First-principles data

| compound | space group | system | experiment | method | volume [Å³/atom] |
|---|---|---|---|---|---|
| WC-type RuB | - | at p = 3 GPa | - | rSCAN | 10.0 |
| AgRuW2 | P4/mmm | - | - | r2SCAN-L | 15.5 |
| HfSTe | R-3m | at 2 GPa | - | r2SCAN+rVV10 | 25.3 |
| Pt3Y2Mg2 | R-3m | - | - | PET-OMat-S (machine-learned potential) | 21.1 |
| PbGe2H6 | C2/m | - | - | GGA-PBEsol | 12.0 |
| SiH8 | I-4m2 | - | - | DFT-LDA | 8.0 |
| NaCl-type HgO | - | at p = 8 GPa | HgO (Imm2) at ambient pressure: volume = 16.13 Å³/atom (diffraction) | MS2 | 13.6 |
| Hg3ZnS4 | Amm2 | Imm2 order | - | r²SCAN | 24.4 |
| C2Cl4N3P | Cmcm | - | - | r2SCAN+D3(BJ) | 19.3 |
| Mo3W | P2/m | -0.75% [001] uniaxial strain | - | GGA-PBEsol | 15.4 |
| CdPt2Cr | P4/mmm | - | - | GGA-PBEsol | 15.1 |
| In3IrO | R-3c | - | - | GGA-PBEsol | 17.4 |
| Pb2IrCa | Cmcm | - | - | HSEsol | 23.4 |
| Zn3Pt4Cd | I4/mmm | - | - | MACE-MPA-0 (machine-learned potential) | 15.3 |
| CsNpCuS3 | Cmcm | - | volume = 25.55 Å³/atom (100 K, diffraction) | DFT-LDA | 23.9 |
| A15 Ti3Ir | Pm-3n | +0.75% uniaxial strain along [110] | unstrained Ti3Ir (Pm-3n): volume = 15.71 Å³/atom (diffraction) | MACE-MPA-0 (machine-learned potential) | 15.4 |